Calculated properties

With TM, we obtain for ScAgFr$_2$Br$_2$Cl$_4$ (I4/mmm, no. 139) an average volume per atom of 29.9 Å³ per atom.
Calculations on wurtzite gallium phosphide ((10$\bar{1}$0)-plane biaxial strain: -1.5%) with DFT-LDA yield an average volume per atom of 19.3 Å³ per atom. In the lab, unstrained GaP (F-43m) shows a volume of 20.24 Å³/atom (diffraction).
Calculations on LuYLaF$_3$Br$_6$ (Cm, no. 8) with optPBE-vdW yield an average volume per atom of 30.3 Å³ per atom.
Calculations on wurtzite aluminum arsenide (P = 1 GPa) with PET-OMat-S+D3(BJ) (machine-learned potential) yield an average volume per atom of 22.5 Å³ per atom. Experimentally, AlAs (F-43m) at ambient pressure has a volume of 22.67 Å³/atom (diffraction).
Calculations on AlRh$_2$Mo (P4/mmm, no. 123) with PET-MAD-S 1.6 (machine-learned potential) yield an average volume per atom of 13.9 Å³ per atom.
Calculations on Cd$_2$Li$_2$Rb$_2$Se$_3$S (C2, no. 5) with r²SCAN+D3(BJ) yield an average volume per atom of 25.6 Å³ per atom.
With SevenNet-0 (machine-learned potential), we obtain for 6H-silicon carbide (P6$_3$mc, no. 186) an average volume per atom of 10.5 Å³ per atom. Experimentally, it has a volume of 10.36 Å³/atom (6-layer polytype, diffraction).
With HSE06 hybrid DFT, we obtain for hexagonal divanadium nitride an average volume per atom of 10.1 Å³ per atom.